Q: What does v2-sregTM give for the In_Hg defect in HgCuF5 (space group P-1) (1 in 4)?
A: The net spin magnetic moment per cell is 1.002 μB and the largest atomic spin magnetic moment is 1.053 μB.

Q: What does HISS+SOC give for TaHf3S2Te6 (space group P2/m)?
A: The N(E) within ~0.4 eV of EF is 0.283 states/eV per atom.

Q: What does r2SCAN give for a neutral H interstitial in TaRhCu4 (space group F-43m) (24-atom cell, from the pure elements)?
A: The E_form is 0.37 eV.

Q: What does r2SCAN+rVV10 give for the Pb_Al defect in Al2FeRu (space group Fm-3m) (1 in 16) (remark: doubtful: the cells may be in different spin or electronic states, so their differences needn't come from the stated change)?
A: The N(E) within ~0.4 eV of EF is 0.547 states/eV per atom, the degree of spin polarisation around EF is -58.61 %, the net spin magnetic moment per cell is 11.77 μB and the largest atomic spin magnetic moment is 1.807 μB.

Task: estimate the r2SCAN result for a (0001) slab of Cu2Ni3Co (space group P-3m1) (18.2 Å film).
Answer: calculated band-gap energy 0.00 eV

Task: estimate the SCAN+rVV10 result for Y6Ag4AlGa (space group I4/mmm) (remark: doubtful: it includes the strain energy of another functional's geometry).
Answer: heat of formation -0.48 eV/atom

Q: What does r2SCAN+SOC give for the Cd_Al defect (5-fold site) in Al3ZnBa (space group I4mm) (1 in 15) (remark: doubtful: it includes the strain energy of another functional's geometry)?
A: The substitution energy is 0.19 eV.

Task: estimate the r2SCAN result for Ge6As4SbP (space group Cm) (remark: doubtful: it includes the strain energy of another functional's geometry).
Answer: Ge3As2P–Ge3As2Sb mixing energy (C2/m endmembers as reference) 4.498 meV/atom

Task: estimate the r2SCAN+rVV10 result for the Pb_Sc defect in zircon scandium orthovanadate (12.5% Pb).
Answer: calculated widest DOS gap near the Fermi level EF 1.341 eV and calculated highest occupied to lowest unoccupied eigenvalue gap 0.362 eV
Experiment gives undoped ScVO4 (I41/amd) an optical gap of 3.49 eV (77 K, lowest band of the luminescence excitation spectrum).

Q: What does HSE06 give for the neutral Xe_i defect in PdSrGe3 (space group I4mm) (25-atom cell, from the pure elements) (remark: doubtful: it includes the strain energy of another functional's geometry)?
A: The E_form is 7.57 eV.

Task: estimate the BEEF-vdW result for a (0001) slab of Zn2Pt3 (space group R-3m) (10.6 Å film).
Answer: E_vac − EF 5.30 eV

Task: estimate the SevenNet-l3i5 (machine-learned potential) result for La4Ga2Al (space group R-3m).
Answer: lowest Γ-point phonon frequency excluding acoustic modes (imaginary reported as negative) 44.83 cm⁻¹

Q: What does r2SCAN+D3(BJ) give for the neutral V_Te defect (site 3 of 4) in Zr2Hf3S6Te4 (space group P1) (30-atom cell)?
A: The N(E) within ~0.4 eV of EF is 0.384 states/eV per atom.

Q: What does r2SCAN+SOC give for a (10-10) slab of Al3RhNb2 (space group P63/mmc) (9.0 Å film)?
A: The calculated band-gap energy is 0.00 eV.

Task: estimate the TM result for Pb substituting for Sr (site 3 of 3) in Sr7Bi3O2 (space group I4/mmm) (1 in 14).
Answer: N(E) within ~0.4 eV of EF 0.295 states/eV per atom

Q: What does MACE-MPA-0 (machine-learned potential) give for a (11-20) slab of Co2NiGe2 (space group P-6m2) (5.8 Å film) (remark: not the ground state)?
A: The specific surface energy is 1.37 J/m2.